DFT results

r2SCAN meta-GGA predicts that YRu4Si6 in I-42m (-4.5% uniaxial strain along [110]) has an a-axis length of 6.234 Å, a lattice parameter c of 8.957 Å, a density of 6.325 g/cm^3, a mean nearest-neighbour distance of 2.372 Å, a d_min(Y–first shell) of 2.937 Å and a distance from yttrium to the furthest atom in its first coordination sphere of 3.423 Å.

rMS-RPBEl predicts that RuGe (ruthenium germanide) in Pnma, No. 62 has an average DOS within approximately ±0.2 eV of the Fermi level of 0.789 states/eV per atom.

MACE-MPA-0 (machine-learned potential) gives Sr2CdZnO2S2 in P3m1 a GH of 26.04 GPa, a Young's modulus (Voigt–Reuss–Hill average) of 67.75 GPa, an elastic stiffness coefficient c11 of 95.70 GPa, an elastic stiffness coefficient c12 of 40.82 GPa, an elastic stiffness coefficient c13 of 38.07 GPa and an elastic stiffness coefficient c33 of 85.79 GPa.

HSE06 hybrid DFT predicts that B2 PdMn (-3% biaxial strain in the (111) plane) (remark: not the ground state) has an average DOS within approximately ±0.2 eV of the Fermi level of 0.451 states/eV per atom, a near-EF spin polarization of -40.34 %, a largest on-site spin moment of 4.444 μB, a ΔE vs. the undeformed cell of 22.73 meV per atom and a mean in-plane normal stress in the tension-positive convention of -7.577 GPa. In the lab, unstrained PdMn (P4/mmm) shows an ordered moment of 4.4 μB (for Mn, neutron diffraction).

DFT (PBEsol) gives La2Rh4IrAs3 in P-4m2 an average DOS within approximately ±0.2 eV of the Fermi level of 0.888 states/eV per atom.

DFT (PBEsol) predicts that Fe2CoCuB4 (iron cobalt copper boride) in Imm2, No. 44 (-2.4% uniaxial strain along [100], other dimensions held) has a theoretical band gap of 0.00 eV.

DFT (PBEsol) predicts that ZrNi2Sb (zirconium nickel antimonide) in P63/mmc, No. 194 has an elastic stiffness coefficient c33 of 224.3 GPa, an elastic stiffness coefficient c44 of 76.91 GPa, a Poisson's ratio νH in the Hill approximation of 0.316, a longitudinal wave speed cL in a polycrystal of 5.383 km s⁻¹, a polycrystalline shear wave velocity of 2.792 km s⁻¹ and a θD from elastic constants of 373.2 K.

rev-vdW-DF2 gives Sn2W2S3Se5 in P3m1 a V/N of 22.2 Å3/atom.

DFT-LDA predicts that cubic HfPbO3 in Pm-3m, No. 221 has a formation energy from the elements of -2.95 eV/atom.

HSE06+BSE predicts that SO2Cl2 in Fdd2, No. 43 (at 4 GPa) has a lowest direct exciton binding energy of 2.336 eV, an energy of the lowest optically active exciton of 5.173 eV and a n at 589 nm including e–h interaction of 1.849.

r2SCAN meta-GGA gives Nb2CSe2 in R-3m, No. 166 (started as C2/m) (remark: doubtful: it includes the strain energy of another functional's geometry) a ΔE relative to P-3m1 of 1.87 meV per atom.

DFT-LDA gives Zn3Hg3S2Se4 in P3m1, No. 156 a V/N of 23.6 Å3/atom.

r2SCAN meta-GGA gives TlBr2I in P63/mmc, No. 194 a formation energy from the elements of -0.65 eV/atom.

r2SCAN meta-GGA predicts that Ru2BaGeP in I4mm, No. 107 has an elastic stiffness coefficient c33 of 72.59 GPa, an elastic stiffness coefficient c44 of 46.18 GPa, a Poisson's ratio νH in the Hill approximation of 0.246, a longitudinal wave speed cL in a polycrystal of 4.452 km s⁻¹, a polycrystalline shear wave velocity of 2.586 km s⁻¹ and a θD from elastic constants of 311.8 K.

r2SCAN meta-GGA predicts that YGaPbSi (yttrium gallium lead silicide) in P4/mmm, No. 123 has a formation energy from the elements of -0.34 eV/atom.

HSE06 hybrid DFT predicts that Rb2ZnGeSe4 in P42/mcm has a V/N of 27.6 Å3/atom.

HSE06 hybrid DFT predicts that Nb6Cu7 intermetallic in R-3m, No. 166 (on the lattice of Nb6Pt7) has an average DOS within approximately ±0.4 eV of the Fermi level of 0.627 states/eV per atom, a near-EF spin polarization of -10.96 % and a largest on-site spin moment of 1.235 μB.

r2SCAN+rVV10+SOC predicts that Cu2Te (copper telluride) in Cmcm, No. 63 has an average DOS within approximately ±0.2 eV of the Fermi level of 0.411 states/eV per atom and a ΔE relative to C2/m of 77.74 meV per atom.

HSE06 hybrid DFT predicts that Cu3AgZn in C2/c has a V/N of 13.6 Å3/atom.

SevenNet-0 (machine-learned potential) gives Bi2CaGeO6 in R3, No. 146 (remark: without LO-TO splitting) a highest-frequency Γ mode without LO–TO splitting of 605 cm-1.

DFT (PBEsol) predicts that Al4In2N3As3 in Cm, No. 8 has an average DOS within approximately ±0.4 eV of the Fermi level of 0.144 states/eV per atom.

PBEsol+DMFT predicts that V2MoS6 (vanadium molybdenum sulfide) in P-6m2, No. 187 has a theoretical band gap of 0.00 eV.

rVV10 predicts that C16H16N2O4 in P-1 has a V/N of 9.0 Å3/atom. Measurements on C16H16N2O4 (P-1) find a volume of 9.40 Å³/atom (173 K, diffraction).

r2SCAN+SOC gives Au8Ag3 intermetallic in C2/m, No. 12 (remark: doubtful: it includes the strain energy of another functional's geometry) a formation energy from the elements of -0.06 eV/atom.

PET-OMat-S (machine-learned potential) predicts that CoPt2Ni9 intermetallic in P-3m1, No. 164 (+1% biaxial strain in the (0001) plane) has a ΔE vs. the undeformed cell of 2.811 meV per atom and a mean in-plane normal stress in the tension-positive convention of 3.791 GPa.

r2SCAN meta-GGA gives C15 Ni2Lu a formation energy from the elements of -0.47 eV/atom.

DFT (PBEsol) gives In2Hf2O7 (indium hafnium oxide) in C2/m, No. 12 (on the lattice of Ga2Hf2O7) an effective mass of electrons of 0.38 mₑ.

r2SCANh gives Li2AgF3 (lithium silver fluoride) in P-3m1, No. 164 (at 6 GPa) a theoretical minimum direct band gap of 3.969 eV and a median optical transition energy E_med of 12.15 eV.

mBEEF gives Sc4In3N7 (scandium indium nitride) in I4/mmm, No. 139 (at 6 GPa) a V/N of 11.7 Å3/atom.

SOGGA gives Pb2In2O5 (lead indium oxide) in Immm, No. 71 a formation energy from the elements of -0.90 eV/atom.

DFT (PBEsol) gives Mn2PtNiN (manganese platinum nickel nitride) in P4/mmm, No. 123 (at 10 GPa) a K0 of 235 GPa.

HSE12s gives Mn2GeSe4 in I-42m, No. 121 (-1.6% uniaxial strain along [001]) a theoretical minimum direct band gap of 2.472 eV and a largest on-site spin moment of 4.447 μB.